Computed values

At the r2SCAN level, BaAs₂P in C2/m shows a formation enthalpy of -0.80 eV per atom. According to OFR2, Ba₂SrMnS₄O₂ in I4/mmm (remark: doubtful: it includes the strain energy of another functional's geometry) has a formation enthalpy of -1.69 eV per atom. According to PET-OMat-S+D3(BJ) (machine-learned potential), Sr₂Sc₂Ag₂TeSe₅ in Cm has a formation enthalpy of -1.37 eV per atom. At the MACE-MPA-0+D3(BJ) (machine-learned potential) level, Ga₃AlAs₂Sb₂ in Amm2 shows a formation enthalpy of -0.20 eV per atom. At the r²SCAN+D3(BJ) level, a two-dimensional crystal of HfSn₄SSe₉ in Cm (1 layer) shows a formation enthalpy of -0.57 eV per atom. At the optB88-vdW level, a two-dimensional crystal of SnPt₃S₄Se₄ in Cm (1 layer) (remark: doubtful: it includes the strain energy of another functional's geometry) shows a formation enthalpy of -0.33 eV per atom. According to PBEsol, K2CdGeSe3S in Cm has a formation enthalpy of -0.81 eV per atom. At the r2SCAN level, La2Rh2In3 in C2/m shows a formation enthalpy of -0.74 eV per atom. According to HSE06, CsLiTiF₆ in P312 has a formation enthalpy of -3.42 eV per atom. According to PET-MAD-S 1.6 (machine-learned potential), lithium aluminum disulfide in I4̄2d has a formation enthalpy of -1.50 eV per atom. According to r2SCAN, monoclinic NiCo2Se4 in C2/m has a formation enthalpy of -0.32 eV per atom. At the PBEsol level, Tl2LiAgI2Cl2 in Pmm2 shows a formation enthalpy of -0.88 eV per atom. According to r2SCAN, Sn6Se5 in C2/m has a formation enthalpy of -0.26 eV per atom. At the r2SCAN level, ordered Zn₀.₂₅Hg₀.₇₅Te in P4̄3m shows a formation enthalpy of -0.28 eV per atom. According to LDA, ordered Zr₀.₅Ti₀.₅O₂ in P4̄2₁m (remark: doubtful: it includes the strain energy of another functional's geometry) has a formation enthalpy of -3.57 eV per atom. In experiments on ZrTiO4 (alloy, Pbcn), the formation enthalpy is -2024 kJ/mol (298.15 K, oxide-melt solution calorimetry). According to r2SCAN, SrMgPtGa₂ in Imm2 has a formation enthalpy of -0.69 eV per atom.